Simulation summary

monoclinic CdSe (P2$_{1}$/m), at p = 1.5 GPa | HSE06 | theoretical band gap 0.9 eV; vs measured: CdSe (P63mc) at ambient pressure: band gap 1.7 eV (bulk)
orthorhombic Ga$_{3}$BP$_{3}$Sb (Amm2) | GW (G0W0 from PBE) | theoretical band gap 1.4 eV
Ti2AgH2 (I4/mmm), on the lattice of Ti2FeH2 | r2SCAN | theoretical band gap 0.0 eV
Mg2Cd2STe3 (Cm), at 1 GPa | PBEsol | theoretical band gap 1.2 eV
trigonal Zn$_{2}$SSe (P3m1), at p = 2 GPa | r2SCAN | theoretical band gap 2.2 eV
rhombohedral Al$_{3}$InP$_{2}$As$_{2}$ (R3m), at p = 4 GPa | SOGGA | theoretical band gap 1.0 eV
ScZrAl (P4/nmm) | PBEsol | theoretical band gap 0.0 eV
tetragonal Al$_{4}$GaN$_{2}$P$_{3}$ (I$\bar{4}$m2), ε$_{biax}$ = -0.8% in the (001) plane | HSE06 | theoretical band gap 0.5 eV
orthorhombic PtCuWV (Pmmm) | WC | theoretical band gap 0.0 eV
orthorhombic Mg$_{2}$PN$_{3}$ (Cmc2$_{1}$), ε$_{biax}$ = -2% in the (100) plane | mBJ | theoretical band gap 5.4 eV; vs measured: unstrained Mg2PN3 (Cmc21): band gap 5.0 eV (powder, diffuse reflectance)
Hg4Se3S (Amm2), at 4 GPa | HSEsol | theoretical band gap 0.2 eV
cubic CuLaAg$_{2}$ (F$\bar{4}$3m) | HSE06 | theoretical band gap 0.0 eV
tetragonal ScBaSiF (P4/nmm), under biaxial strain of +1.5% in the (100) plane, other dimensions fixed | evGW0@PBEsol | theoretical band gap 1.8 eV
rhombohedral ZnSe (R3m), same cell size and shape as ZnS | HISS+SOC | theoretical band gap 3.5 eV; vs measured: ZnSe (F-43m): band gap 2.7 eV (p-type)
monoclinic Al$_{2}$S$_{3}$ (C2/m) | r2SCAN50 | theoretical band gap 5.9 eV; vs measured: Al2S3 (wurtzite): band gap 4.1 eV (298 K)
B2 NiMn (Pm-3m), -1.6% uniaxial strain along [110] | HSE06 | theoretical band gap 0.0 eV; vs measured: unstrained NiMn (L1_0, P4/mmm): band gap 0 eV (a metal, no gap)